Calculated properties

Task: estimate the r²SCAN result for Ni₄CdB₄ (Immm).
Answer: enthalpy of formation -0.19 eV/atom

Q: What does r²SCAN give for Cs₂Sn₂O₃ (Pnma)?
A: The enthalpy of formation is -1.58 eV/atom.

Task: estimate the r2SCAN+rVV10 result for ThI₂F₂ (R3̄m).
Answer: enthalpy of formation -2.85 eV/atom

Task: estimate the r2SCAN+rVV10 result for Li₃LuI₆ (C2/m).
Answer: enthalpy of formation -1.42 eV/atom

Task: estimate the optB86b-vdW result for TlGaS₂ (I4/mcm).
Answer: enthalpy of formation -0.64 eV/atom

Q: What does r2SCAN+rVV10 give for double perovskite Cs₂NaErCl₆?
A: The enthalpy of formation is -2.54 eV/atom.
Measurements on it find a formation enthalpy of -2405 kJ/mol (ideal cryolite (elpasolite), cubic, single crystal, 298 K, solution calorimetry with thermochemical cycle).

Q: What does PBEsol give for SrAgBi (P6₃/mmc)?
A: The enthalpy of formation is -0.62 eV/atom.

Q: What does PBE give for La₂IrAg (Fm3̄m)?
A: The enthalpy of formation is -0.45 eV/atom.

Q: What does r²SCAN give for rutile (TiO₂)?
A: The enthalpy of formation is -3.33 eV/atom.
When TiO2 (P42/mnm) is measured, the formation enthalpy is -945 kJ/mol (rutile, 298.15 K).

Q: What does r²SCAN give for Sr₂Pt₂H (Pmmn)?
A: The enthalpy of formation is -0.66 eV/atom.

Q: What does r²SCAN give for Ra2Pt2SiP (P21)?
A: The enthalpy of formation is -1.04 eV/atom.

Task: estimate the PBE result for Y₂Hf₂HO (P4̄m2).
Answer: enthalpy of formation -0.96 eV/atom